First-principles data

DFT (r2SCAN) gives Zr3Co8In (P3m1, #156) (remark: the magnetic order is undecided) a magnetic moment of 0.87 μB/atom.
DFT (r2SCAN) gives NiAs-type FeSb (P63/mmc) an E_FM − E_min (minimum over collinear and non-collinear orders) of 65 meV per magnetic atom.
DFT (r2SCAN) predicts that Sn4S5 (C2/m) has a modulus of rigidity (G) of 12 GPa and a Young modulus of 30 GPa.
DFT (r2SCAN) gives a (010) slab of Cs2SiP2 (Ibam, #72) a γ_surf of 0.13 J/m^2.
r2SCAN0 predicts that Na2Te2O7 (Imma, #74) has a ΔH_f of -1.36 eV/atom.
DFT (r2SCAN) gives CaTeF6 (Fm-3m, #225) a V/N of 20.3 A^3/atom.
DFT (r2SCAN) gives Fe3Ru (P-6m2, #187) (spin polarization neglected) a theoretical density of 10.19 g/cm3, a cohesive energy (E_coh) of 4.48 eV/atom and a DOS at E_F of 1.118 per eV per atom.
hybrid DFT (HSE06) predicts that SrCaYRuO6 (Pc) has a calculated band gap of 2.81 eV.
hybrid DFT (HSE06) predicts that ZnTe (F-43m) has a frequency of the most intense Raman mode above 50 cm⁻¹ calculated with HSE06 of 174 cm⁻¹, a Raman scattering efficiency of the strongest peak above 50 cm⁻¹ (HSE06) of 5.0 10⁻⁹ per cm and steradian, a sum of HSE06 scattering efficiencies of all Raman peaks above 50 cm⁻¹ excluding longitudinal optical phonons of 5.0 10⁻⁹ per cm and steradian, an integrated intensity of the strongest Raman mode normalized to the total spectral area, calculated with HSE06 of 100 % and a maximum phonon frequency ω_max at Γ (HSE06, no NAC) of 174 cm⁻¹. Experiment gives ZnTe (F-43m) a highest zone-centre phonon of 177 cm⁻¹ (zinc blende, single crystal, 300 K, off-resonance Raman).
hybrid DFT (HSE06) predicts that Ba2MgH6 (P-3m1, #164) has a calculated band gap of 3.89 eV.
hybrid DFT (HSE06) gives ordered Rb1.5Na0.5RuO4 (P-3m1, #164) a calculated band gap of 2.61 eV.
DFT (r2SCAN) gives Ti2TaSn (Cmcm) an incompressibility of 144 GPa.
DFT (r2SCAN) gives MnCoP2 (Pmc21) a theoretical density of 6.24 g/cm3, a decomposition energy (negative if stable) of 57 meV per atom, a cohesive energy (E_coh) of 4.20 eV/atom and a DOS at E_F of 0.41 per eV per atom.
the RPA on formation and cohesion (on r2SCAN's orbitals) predicts that hexagonal MnNiGa has a RPA cohesive energy of 3.50 eV/atom.
DFT (r2SCAN) predicts that rhombohedral Ca3SiO5 (R3m) has a V/N of 13.6 A^3/atom. In experiments on it, the volume is 13.10 Å³/atom (diffraction).
AFQMC on the volume (with the RPA's size correction) gives Ba2AgO2Cl (R-3m, #166) a bulk modulus from auxiliary-field quantum Monte Carlo of 43.3 GPa, a V_0 (AFQMC) of 25.79 A^3/atom and a relative change in cell volume on going from DFT to auxiliary-field QMC of 0.9 %.